Computed values

Crystal; Symmetry; Case; experiment; Functional; Result
MoMg3P4; Pmn2_1; -; -; HSE06; "density 2.576 g/cm³; mean distance to the nearest neighbour 2.372 Å; lattice constant a 8.136 Å; lattice constant b 7.070 Å; lattice constant c 6.560 Å; mean distance from the P site to its 4 nearest neighbours 2.490 Å"
InBiPb2S5; Cmc2_1; -; -; HSE06; "density 6.441 g/cm³; mean distance to the nearest neighbour 2.606 Å; lattice constant a 4.049 Å; lattice constant b 18.54 Å; lattice constant c 12.34 Å; mean distance from the Pb site to its 8 nearest neighbours 3.213 Å"
double perovskite La2MgGeO6; -; -; -; PBEsol; "density 6.722 g/cm³; mean distance to the nearest neighbour 2.015 Å; lattice constant a 5.512 Å; lattice constant c 13.26 Å; mean distance from the La site to its 3 nearest neighbours 2.414 Å"
Cu4Ti3Si2; P-62m; -; -; r2SCAN; "density 6.203 g/cm³; mean distance to the nearest neighbour 2.405 Å; lattice constant a 6.061 Å; lattice constant c 3.819 Å; mean distance from the Si site to its 9 nearest neighbours 2.533 Å"
PtRbO6Cl; P312; -; -; r2SCAN; "density 5.193 g/cm³; mean distance to the nearest neighbour 1.867 Å; lattice constant a 4.896 Å; lattice constant c 6.347 Å; mean distance from the Cl site to its 6 nearest neighbours 1.713 Å"
Sr2ZnNBi; P21/m; -; -; r2SCAN; "density 5.948 g/cm³; mean distance to the nearest neighbour 2.335 Å; lattice constant a 7.183 Å; lattice constant b 4.252 Å; lattice constant c 8.955 Å; β of the conventional cell 108.8 °"
RhCsS2; R-3m; -; -; r2SCAN; "density 5.536 g/cm³; mean distance to the nearest neighbour 2.667 Å; lattice constant a 3.749 Å; lattice constant c 22.17 Å; mean distance from the Cs site to its 6 nearest neighbours 3.373 Å"
BaSrPt2Ga2; P-3m1; -; -; r2SCAN; "density 8.199 g/cm³; mean distance to the nearest neighbour 2.811 Å; lattice constant a 4.333 Å; lattice constant c 9.401 Å; mean distance from the Pt site to its 3 nearest neighbours 2.501 Å"
Zn2Pb2S3Se; R-3m; -; -; r2SCAN; "density 6.917 g/cm³; mean distance to the nearest neighbour 2.740 Å; lattice constant a 3.889 Å; lattice constant c 39.61 Å; mean distance from the Zn site to its 6 nearest neighbours 2.623 Å"
rubidium hexaiodotellurate (Rb2TeI6); Fm-3m; -; -; r2SCAN; "density 4.317 g/cm³; mean distance to the nearest neighbour 3.219 Å; lattice constant a 11.77 Å; mean distance from the Rb site to its 12 nearest neighbours 4.162 Å"
Sr2CuIrIn4; Amm2; -; -; r2SCAN; "density 7.611 g/cm³; mean distance to the nearest neighbour 2.838 Å; lattice constant a 7.818 Å; lattice constant b 4.439 Å; lattice constant c 11.20 Å; mean distance from the Cu site to its 9 nearest neighbours 2.929 Å"
CsHBrI; Pm; -; -; r2SCAN; "density 3.256 g/cm³; mean distance to the nearest neighbour 2.204 Å; lattice constant a 5.843 Å; lattice constant b 4.988 Å; lattice constant c 6.068 Å; β of the conventional cell 100.7 °"
AgPdYMg; F-43m; -; -; r2SCAN; "density 6.796 g/cm³; mean distance to the nearest neighbour 2.962 Å; lattice constant a 6.841 Å; mean distance from the Y site to its 14 nearest neighbours 3.158 Å"
RuZr2; P-3m1; -; -; r2SCAN; "density 8.358 g/cm³; mean distance to the nearest neighbour 2.805 Å; lattice constant a 4.785 Å; lattice constant c 5.682 Å; mean distance from the Zr site to its 8 nearest neighbours 2.910 Å"
TiCdSeO6; P312; -; -; HSE06; "density 5.365 g/cm³; mean distance to the nearest neighbour 1.865 Å; lattice constant a 4.979 Å; lattice constant c 4.833 Å; mean distance from the Se site to its 6 nearest neighbours 1.786 Å"
SnGe2O6; P-31m; -; -; r2SCAN; "density 6.569 g/cm³; mean distance to the nearest neighbour 1.905 Å; lattice constant a 4.873 Å; lattice constant c 4.425 Å; mean distance from the Sn site to its 6 nearest neighbours 2.090 Å"
Bi2CuF8; C2/m; -; -; HSE06; "density 6.604 g/cm³; mean distance to the nearest neighbour 2.085 Å; lattice constant a 9.772 Å; lattice constant b 7.331 Å; lattice constant c 4.702 Å; β of the conventional cell 108.9 °"
ZnPt3VNb; I4/mmm; -; -; r2SCAN; "density 14.85 g/cm³; mean distance to the nearest neighbour 2.727 Å; lattice constant a 3.923 Å; lattice constant c 23.09 Å; mean distance from V to its 12 nearest neighbours 2.774 Å; mean distance from Nb to its 12 nearest neighbours 2.774 Å"
PdMg2Si2; P4/mbm; -; -; r2SCAN; "density 4.191 g/cm³; mean distance to the nearest neighbour 2.530 Å; lattice constant a 6.293 Å; lattice constant c 4.226 Å; mean distance from the Pd site to its 4 nearest neighbours 2.453 Å"
RhZr3Hf2; R-3m; -; -; r2SCAN; "density 9.513 g/cm³; mean distance to the nearest neighbour 2.794 Å; lattice constant a 5.980 Å; lattice constant c 12.40 Å; mean distance from the Zr site to its 12 nearest neighbours 3.086 Å"
Al2ZnCu4Zr; P4/mmm; -; -; r2SCAN; "density 6.884 g/cm³; mean distance to the nearest neighbour 2.593 Å; lattice constant a 4.118 Å; lattice constant c 6.612 Å; mean distance from the Zr site to its 12 nearest neighbours 2.800 Å"
CuTi3N2; P6_3/mmc; -; -; r2SCAN; "density 5.688 g/cm³; mean distance to the nearest neighbour 2.172 Å; lattice constant a 2.998 Å; lattice constant c 17.64 Å; mean distance from the Cu site to its 12 nearest neighbours 2.842 Å"
Zn2Hg2CdS5; Imm2; -; -; r2SCAN; "density 5.775 g/cm³; mean distance to the nearest neighbour 2.450 Å; lattice constant a 3.996 Å; lattice constant b 3.999 Å; lattice constant c 28.96 Å; mean distance from the S site to its 4 nearest neighbours 2.471 Å"
scandium(III) selenide (Sc2Se3); P2_1/m; -; Sc2Se3 (Sc2S3 type, orthorhombic, Fddd): density 4.55 g/cm³ (298 K); r2SCAN; "density 4.385 g/cm³; mean distance to the nearest neighbour 2.643 Å; lattice constant a 6.727 Å; lattice constant b 3.865 Å; lattice constant c 9.746 Å; β of the conventional cell 102.3 °"
LuNaSSe; R-3m; -; -; r2SCAN; "density 5.427 g/cm³; mean distance to the nearest neighbour 2.711 Å; lattice constant a 4.433 Å; lattice constant c 33.33 Å; mean distance from the Na site to its 7 nearest neighbours 3.006 Å"
AlAu2Ag; Cm; -; -; r2SCAN; "density 13.14 g/cm³; mean distance to the nearest neighbour 2.704 Å; lattice constant a 9.727 Å; lattice constant b 3.595 Å; lattice constant c 4.248 Å; β of the conventional cell 115.8 °"
Pd3Ge; Pm-3m; -; -; r2SCAN; "density 11.01 g/cm³; mean distance to the nearest neighbour 2.754 Å; lattice constant a 3.895 Å; mean distance from the Ge site to its 12 nearest neighbours 2.754 Å"
CuPt2Fe; P4/mmm; -; density 15.21 g/cm³ (tulameenite), a = 3.891, c = 3.577 Å (X-ray diffraction); r2SCAN; "density 15.46 g/cm³; mean distance to the nearest neighbour 2.650 Å; lattice constant a 2.764 Å; lattice constant c 7.165 Å; mean distance from the Cu site to its 12 nearest neighbours 2.691 Å"
B1 strontium oxide; -; (110) biaxial strain, ε = -2.4%; unstrained SrO (cubic, Fm-3m): density 5.1 g/cm³ (298 K); r2SCAN; "density 5.146 g/cm³; mean distance to the nearest neighbour 2.523 Å; shortest distance from O to its first shell of neighbours 2.523 Å; longest distance from O to its first shell of neighbours 2.575 Å; strain normal to the (110) plane 1.636 %"
Mo5Nb3; P4mm; -; -; r2SCAN; "density 9.575 g/cm³; mean distance to the nearest neighbour 2.748 Å; lattice constant a 3.194 Å; lattice constant c 12.89 Å; mean distance from the Nb site to its first shell of neighbours 2.944 Å"
CdMgS2; I-42d; -; -; r2SCAN; "density 3.480 g/cm³; mean distance to the nearest neighbour 2.473 Å; lattice constant a 5.763 Å; lattice constant c 11.54 Å; mean distance from Cd to its 4 nearest neighbours 2.547 Å"
CuPtRhTa; F-43m; -; -; r2SCAN; "density 15.36 g/cm³; mean distance to the nearest neighbour 2.671 Å; lattice constant a 6.168 Å; mean distance from the Pt site to its 8 nearest neighbours 2.671 Å"